Simulation summary

Calculations on Bi substituting for Sb (site 2 of 2) in In4Sb3Se (space group I-42m) (1 in 12) with PET-OMat-S (machine-learned potential) yield a substitutional energy of 0.25 eV.

Calculations on the In2Mg(001) surface (space group C2/c) (t_film = 13.7 Å) with r2SCAN+D3(BJ) yield a near-Fermi-level density of states (DOS, window half-width ≈ 0.2 eV) of 0.407 states/eV per atom.

Calculations on Fe3Ge (space group Fm-3m) with GGA-PBEsol yield a magnetization M of 1.28 μ_B/atom. In the lab, it shows a saturation moment per atom of 1.323 μB (saturation magnetisation).

Calculations on selenium on the nitrogen site in Zr6NO (space group R-3) (substitution level 1/4) with HSE06 hybrid DFT yield a near-Fermi-level density of states (DOS, window half-width ≈ 0.4 eV) of 0.384 states/eV per atom.

With HISS+SOC, we obtain for the CdMgSe2(010) surface (space group Cm) (t_film = 8.5 Å) an ionisation energy of 6.86 eV.

Calculations on Sn2AlAg21 (space group Immm) with MACE-MPA-0 (machine-learned potential) yield a G_VRH of 20.63 GPa, an isotropic Young's modulus in the Voigt–Reuss–Hill (VRH) scheme of 56.67 GPa, a highest Γ-point phonon frequency of the simulation cell of 172.2 cm^-1, an alloy formation enthalpy from the Fm-3m parent compounds Ag7Al and Ag7Sn of -3.216 meV atom⁻¹, a Poisson's ratio (Hill) of 0.373 and a longitudinal wave speed c_L in a polycrystal of 3.269 km s⁻¹.

Calculations on the In3P2As(10-10) surface (space group P63mc) (t_film = 3.6 Å) with HSE06 hybrid DFT yield a surface energy per unit area of 0.43 J/m2.

With LDA+U, we obtain for VKS2O8 (space group C2/m) a highest spin moment of any atom of 1.837 Bohr magnetons.

Calculations on a neutral boron-on-iron antisite defect (14-fold site) in Fe12B5Si (space group Immm) (36-atom cell, μ_i = μ_i(pure element)) with GGA-PBEsol yield a formation enthalpy of 1.99 eV.

Calculations on Zr3PTe14 (space group P1) (dopants far apart) with PET-OMAD-S+D3(BJ) (machine-learned potential) (remark: doubtful: the cells may differ in a second way, such as a distortion that only some of them made, so their differences needn't come from the stated change) yield a pair binding energy (negative = bound) of -0.060 eV.

With r2SCAN meta-GGA, we obtain for SnCdAg2Te4 (space group I-42m) an a of 6.493 Å and a unit-cell edge length c of 12.91 Å.

With r2SCAN+SOC, we obtain for chlorine on the tellurium site in HgCu2GeSe2Te2 (space group C2) (substitution level 1/8) (remark: doubtful: it includes the strain energy of another functional's geometry) a substitutional energy of -0.14 eV.

With GAM, we obtain for Ga3Pt5 (space group Pbam) a theoretical bandgap energy of 0.00 eV.

Calculations on Sr4SbAsBr2 (space group P21/m) with GGA-PBEsol yield an average volume per atom of 33.9 Å³ per atom.

Calculations on neutral carbon at an interstitial site in Ga8PtY2 (space group P4/mmm) (44-atom cell, μ_i = μ_i(pure element)) with HSE06 hybrid DFT (remark: doubtful: it includes the strain energy of another functional's geometry) yield a formation enthalpy of 1.88 eV.

Calculations on Au3BaSi (space group P21/m) with r2SCAN+SOC yield a near-Fermi-level density of states (DOS, window half-width ≈ 0.4 eV) of 0.361 states/eV per atom.

With DFT-LDA, we obtain for Pd2HfSi2 (space group I4/mmm) a near-Fermi-level density of states (DOS, window half-width ≈ 0.2 eV) of 0.504 states/eV per atom.

With optB88-vdW, we obtain for the InSnRbCl6(11-20) surface (space group P312) (t_film = 3.5 Å) an ionisation energy of 6.85 eV.

With r2SCAN meta-GGA, we obtain for a neutral gallium-on-germanium antisite defect in Ga3FeLa3Ge2 (space group P31m) (27-atom host supercell) a near-Fermi-level density of states (DOS, window half-width ≈ 0.4 eV) of 0.512 states/eV per atom.

Calculations on the (100) surface of YHf2Zr3N6 (space group C2/m) (6.9 Å film) with GGA-PBEsol yield a work function φ of 2.49 eV.

Calculations on the GaMnMg2N4(010) surface (space group Pmn21) (t_film = 11.4 Å) with HISS yield a highest spin moment of any atom of 1.996 Bohr magnetons.

With r2SCAN meta-GGA, we obtain for the hexagonal TbH3O3(0001) surface (space group P63/m) (t_film = 7.0 Å) an ionisation energy of 2.91 eV.

Calculations on HfBaSe3 (space group Cmcm) with PET-MAD-S 1.6 (machine-learned potential) yield a ΔE_f of -1.86 eV/atom.

With PET-MAD-S 1.6 (machine-learned potential), we obtain for Sr3SiCl2 (space group Immm) (remark: without LO-TO splitting) a highest phonon wavenumber at q = 0 (without LO–TO splitting) of 255 cm^-1.